r2SCAN+rVV10 predicts that Ca5Al2Bi6 (Pbam) has a volume of 30 Å³/atom.

OFR2 predicts that Fe3Co5 (Cmmm) has a volume of 11 Å³/atom.

DFT (r2SCAN) gives Sr2AlNbO6 (Fm-3m) a volume of 12 Å³/atom.

DFT (r2SCAN) predicts that Fe3Ni2 (P4/mmm) has a volume of 11 Å³/atom.

DFT (r2SCAN) predicts that HfVO4 (P2/c) has a volume of 10 Å³/atom.

r2SCAN+U predicts that Sr2CeMnO6 (P2_1/c) has a volume of 13 Å³/atom.

optB86b-vdW gives Bi2Sn3Se6 (C2/m) (no spin) a volume of 28 Å³/atom.

r2SCAN+rVV10 gives Th4SiAs3 (P2/c) a volume of 27 Å³/atom.

r2SCAN0 gives calcium zirconate (CaZrO3) (R3c) a volume of 13 Å³/atom. Experiment gives CaZrO3 (Pm-3m) a volume of 12.99 Å³/atom (diffraction).

DFT (r2SCAN) gives α-niobium dioxide a volume of 12 Å³/atom. Experiment gives it a volume of 11.59 Å³/atom (diffraction).

r2SCANh predicts that lithium scandate (LiScO2) (I4_1/amd) has a volume of 10 Å³/atom.

r2SCAN+rVV10 gives ordered CdSe0.875S0.125 (F-43m) a volume of 28 Å³/atom.

hybrid DFT (HSE06) gives Ni2GaO4 (Imma) a volume of 10 Å³/atom.

r2SCAN+rVV10 gives SbB3O6 (C2) a volume of 11 Å³/atom.

DFT (r2SCAN) predicts that Sc6Co16Si7 (Fm-3m) has a volume of 13 Å³/atom.

DFT (r2SCAN) predicts that GdZnSn (P6_3/mmc) has a volume of 24 Å³/atom.

DFT (r2SCAN) predicts that TiVGeC (P-3m1) has a volume of 12 Å³/atom.

DFT (r2SCAN) predicts that FeAl2O4 (Fd-3m) has a volume of 10 Å³/atom. In the lab, FeAl2O4 (Fd-3m) shows a volume of 9.69 Å³/atom (diffraction).

r2SCAN+rVV10 predicts that SbAsSe3 (P2_1/c) has a volume of 28 Å³/atom.

DFT (r2SCAN) gives ScCo4Ge6 (I-42m) a volume of 15 Å³/atom.

DFT-PBEsol gives chalcopyrite CuBSe2 (I-42d) a volume of 17 Å³/atom.

DFT (r2SCAN) gives CaV2O4 (I4_1/a) a volume of 11 Å³/atom. In the lab, CaV2O4 (Pnma) shows a volume of 10.54 Å³/atom (diffraction).

DFT (r2SCAN) gives GaAlO3 (R32) a volume of 9 Å³/atom.

hybrid DFT (HSE06) predicts that CoAlF5 (Immm) has a volume of 12 Å³/atom.

r2SCAN+U gives Co3MnO8 (P63mc) a volume of 10 Å³/atom.

DFT (r2SCAN) gives Ruddlesden-Popper Ba2ZrS4 a volume of 28 Å³/atom.

DFT (r2SCAN) predicts that Al4SiC4 (Pnma) (spin-unpolarized) has a volume of 11 Å³/atom. When Al4SiC4 (P63mc) is measured, the volume is 11.20 Å³/atom (298 K, diffraction).

r2SCAN+rVV10 predicts that ordered Sr0.5Ca0.5P (P-62m) has a volume of 26 Å³/atom.

DFT (r2SCAN) predicts that BaPd3P2 (C2/m) has a volume of 20 Å³/atom.

DFT (r2SCAN) predicts that Ca3BN3 (P4/mmm) has a volume of 15 Å³/atom. Experimentally, Ca3BN3 (P4/mmm) has a volume of 14.78 Å³/atom (diffraction).

DFT (r2SCAN) predicts that ScSn2 (I4_1/amd) has a volume of 24 Å³/atom.

DFT (r2SCAN) predicts that Sm3Au3Bi4 (I-43d) has a volume of 27 Å³/atom.